DFT results

| crystal | space group | case | functional | remark | result | experiment |
|---|---|---|---|---|---|---|
| Cs2Ca2AsSb | P4mm | with the lattice vectors of Cs2Sr2AsSb | PBEsol+D3(BJ)+U+SOC | - | CBM effective mass 0.20 m_0 | - |
| SnFe3 | Pm-3m | - | r²SCAN | - | net spin moment 1.98 μB per atom | SnFe3 (P63/mmc): saturation moment per atom 1.7 μB (single crystal, 2 K, SQUID magnetometry) |
| Zr3TiO8 | P-43m | (001) in-plane biaxial strain of +2.4%, no out-of-plane cell relaxation | HSE06 | - | calculated minimum direct energy gap 5.074 eV; strain energy 18.97 meV per atom; mean in-plane stress (negative in compression) 11.58 GPa | - |
| B5AlN4As2 | R3 | - | MACE-MPA-0 (machine-learned potential) | - | atomic volume 10.2 Å³ per atom | - |
| MgHg2ZnSe4 | R3m | - | PET-OMat-S (machine-learned potential) | - | atomic volume 27.9 Å³ per atom | - |
| Ca3TeO6 (calcium orthotellurate) | R-3 | - | HSE06 | - | calculated band-gap energy 5.49 eV | - |
| Pd2Pt2Al | I4/mmm | +2% uniaxial strain along [100] | PBEsol | - | D(E) averaged from about 0.2 eV below to about 0.2 eV above EF 1.008 states/eV per atom; strain energy 2.157 meV per atom; tension-positive uniaxial stress 2.272 GPa | - |
| NaSrTiNbO6 | F-43m | - | BEEF-vdW | doubtful | hole conductivity effective mass (directional harmonic mean) 1.507 m_0 | - |
| C3H7PO2 | P-1 | at 3 gigapascals | DD-PBE0 | - | calculated minimum direct energy gap 6.903 eV | - |
| Co3PdMn2 | Amm2 | - | HSE06 | - | D(E) averaged from about 0.2 eV below to about 0.2 eV above EF 0.370 states/eV per atom; spin polarization near EF -48.10 %; maximum local spin moment 3.796 μB | - |
| In3Al3Se2Te4 | Cm | -1% biaxial strain in the (001) plane | HSE06+D3 | - | calculated band-gap energy 1.86 eV | - |
| In2Ge2S7 | C2/m | - | PBEsol | - | theoretical density 3.798 g/cm3; mean nearest-neighbor separation 2.274 Å; unit cell dimension c 6.082 Å; average S-site bond length (first coordination sphere) 2.223 Å | - |
| Rb2GeClBr5 | I4mm | ε_biax = +0.8% in the (001) plane | HSE06 | doubtful | hole conductivity effective mass (directional harmonic mean) 1.281 m_0 | - |
| FeSnAl | I4mm | with the lattice vectors of FeGaAl | r2SCAN+SOC | - | D(E) averaged from about 0.2 eV below to about 0.2 eV above EF 0.137 states/eV per atom; maximum local spin moment 1.192 μB; largest magnitude of the atomic orbital moment μL 0.027 μB | - |
| Ti4PdCu | I422 | - | PET-OMat-S (machine-learned potential) | - | lowest optical-branch frequency at the BZ center (negative for an imaginary mode) 89.52 1/cm | - |
| RuNiAl2 | P4/mmm | - | HSE12 | - | lowest optical-branch frequency at the BZ center (negative for an imaginary mode) 164.5 1/cm | - |
| MgHg3S4 | C2/m | - | SG4 | - | formation enthalpy -0.35 eV/atom | - |
| Pt5Ni2Si2Ge2 | P3m1 | - | r2SCAN-L | doubtful: it includes the strain energy of another functional's geometry | formation enthalpy -0.35 eV/atom | - |
| GeTi4C4Sn | I-4 | - | PBEsol | - | atomic volume 15.1 Å³ per atom | - |
| hexagonal gallium(II) sulfide | - | shear strain of +6.75% between the [11-20] and [1-100] directions | LC-ωPBE | - | calculated minimum direct energy gap 7.653 eV | unstrained GaS (hexagonal, P63/mmc): smallest direct gap 3.05 eV |
| PdCuSbSeS | Cmc21 | - | PBEsol+DMFT | - | largest persistent d-electron local moment in the paramagnet 0.029 μB; largest equal-time local magnetic moment of any d shell 0.854 μB; mass enhancement m*/m 1.013 | - |
| BaZnSb2 | P4/nmm | ε_biax = +0.8% in the (001) plane | r²SCAN | - | atomic volume 30.7 Å³ per atom | - |
| AuBiTe | C2/c | (001) in-plane biaxial strain of +2.4%, no out-of-plane cell relaxation | PET-MAD-S 1.6+D3(BJ) (machine-learned potential) | doubtful: it relaxed to a cell whose proportions differ from the given one's by over 8% | strain energy 7.361 meV per atom; mean in-plane stress (negative in compression) 1.623 GPa | - |
| Ta2PtAl3 | R-3m | - | r²SCAN | - | calculated band-gap energy 0.00 eV | - |